{"formula": "triclinic HFeO2", "sg": "No. 2", "case": "P = 6 GPa", "experiment": "HFeO2 (Cmc21) at ambient pressure: volume = 9.32 Å³/atom (diffraction)", "xc": "DFT-LDA", "volume [Å³/atom]": 8.0}
{"formula": "monoclinic RuNiSi2", "sg": "No. 4", "case": "ε_[001] = -3%, uniaxial", "xc": "DFT (PBEsol)", "lowest zone-center optical phonon frequency (negative if imaginary) [cm⁻¹]": 139.1}
{"formula": "WO2", "sg": "P63/mmc", "xc": "rVV10", "bulk modulus [GPa]": 112}
{"formula": "γ-Ge3N4", "sg": "Fd-3m", "xc": "PET-OMAD-S (machine-learned potential)", "volume [Å³/atom]": 9.9}
{"formula": "In2SeS", "sg": "R3m", "case": "+2.25% shear strain between [1-100] and [0001]", "xc": "DFT-LDA", "lowest zone-center optical phonon frequency (negative if imaginary) [cm⁻¹]": 41.98}
{"formula": "SnWO5", "sg": "Pmc21", "xc": "MACE-MPA-0 (machine-learned potential)", "volume [Å³/atom]": 17.3}
{"formula": "trigonal HfSSe", "sg": "No. 156", "case": "biaxially strained by +1% in the (0001) plane", "xc": "PET-OMAD-S+D3(BJ) (machine-learned potential)", "energy relative to the unstrained structure [meV per atom]": 1.883, "average of the two in-plane principal stresses (tension taken as positive) [GPa]": 1.389}
{"formula": "MoSSe", "case": "2D form", "xc": "MACE-MPA-0 (machine-learned potential)", "remark": "without LO-TO splitting", "highest Γ-point phonon frequency [cm⁻¹]": 410}
{"formula": "orthorhombic Mn3Fe2RuAs3", "sg": "No. 38", "xc": "DFT (PBE)", "length of lattice vector a [Å]": 3.462, "lattice constant b [Å]": 11.02, "c [Å]": 6.468, "crystallographic density Dx [g cm⁻³]": 8.109, "average nearest-neighbor distance ⟨dNN⟩ [Å]": 2.441, "d_min(Mn–first shell) [Å]": 2.508}
{"formula": "monoclinic In3TeSeS", "sg": "No. 8", "xc": "SevenNet-0+D3(BJ) (machine-learned potential)", "remark": "without LO-TO splitting", "highest Γ-point phonon frequency [cm⁻¹]": 267}
{"formula": "cubic LaYOsMg", "sg": "No. 216", "xc": "PET-MAD-S 1.6 (machine-learned potential)", "polycrystalline longitudinal sound velocity [km s⁻¹]": 3.361, "S-wave velocity of the polycrystalline material [km s⁻¹]": 1.610, "Debye temperature ΘD from the average sound velocity [K]": 188.2}
{"formula": "Ti3CN2", "sg": "C2/m", "xc": "AM05", "mean density of states in a window of roughly ±0.4 eV centred on EF [states/eV per atom]": 0.354}
{"formula": "orthorhombic VNb2WC4", "sg": "No. 25", "xc": "MACE-MPA-0 (machine-learned potential)", "volume [Å³/atom]": 10.8}
{"formula": "HfTaC2", "sg": "P4/mmm", "case": "at 20 GPa", "xc": "DFT (PBE)", "mean density of states in a window of roughly ±0.2 eV centred on EF [states/eV per atom]": 0.259}
{"formula": "γ-P3N5", "case": "biaxially strained by -3.6% in the (001) plane", "xc": "DFT-LDA", "remark": "without LO-TO splitting", "highest Γ-point phonon frequency [cm⁻¹]": 1211}
{"formula": "hexagonal Co2Si", "sg": "No. 194", "xc": "DFT (PBEsol)", "mean density of states in a window of roughly ±0.2 eV centred on EF [states/eV per atom]": 0.889}